crystal & space group & theory & volume [Å³ per atom] & lab value \\
\hline
YScSCl$_{2}$ & P3m1, trigonal & r²SCAN+rVV10 & 22.2 & - \\
K$_{3}$Tl$_{5}$Cu$_{12}$Te$_{16}$ & P4/mmm, tetragonal & DFT-PBEsol & 25.9 & - \\
Li$_{2}$PbGeO$_{4}$ & I$\bar{4}$2m, tetragonal & DFT (r2SCAN) & 12.1 & - \\
CsLiTeO$_{3}$ & R3m, rhombohedral & r²SCAN+rVV10 & 21.2 & - \\
lithium zirconium nitride & P$\bar{3}$m1, trigonal & DFT (r2SCAN) & 10.1 & - \\
KHf3Bi5 & P63/mcm & r²SCAN+rVV10 & 26.1 & - \\
MgIr$_{4}$ & I4/m, tetragonal & DFT-PBEsol & 14.2 & - \\
NaPF6 & P42/mcm & DFT (r2SCAN) & 11.6 & NaPF6 (Fm-3m): volume = 13.79 Å³/atom (diffraction) \\
KFeF3 & Ibam & r²SCAN+U & 14.0 & KFeF3 (Pm-3m): volume = 13.98 Å³/atom (diffraction) \\
Sr$_{4}$NiHg & F$\bar{4}$3m, cubic & DFT (r2SCAN) & 34.8 & - \\
beryllium oxide & Pnnm, orthorhombic & DFT (r2SCAN) & 6.9 & BeO (P63mc): volume = 6.90 Å³/atom (diffraction) \\
BaAg$_{2}$Sb$_{2}$ & I4/mmm, tetragonal & DFT (r2SCAN) & 27.5 & - \\
CaTeO3 & Pnma & DFT (r2SCAN) & 15.1 & CaTeO3 (P-1): volume = 16.45 Å³/atom (275 K, diffraction) \\
Mg$_{3}$GeSe$_{4}$ & R3m, rhombohedral & r²SCAN+rVV10 & 20.9 & - \\
bismuth triiodide & Imm2, orthorhombic & r²SCAN+rVV10 & 43.0 & BiI3 (R-3): volume = 42.23 Å³/atom (diffraction) \\
Zr3CN2 & I4/mmm & DFT (r2SCAN) & 12.4 & - \\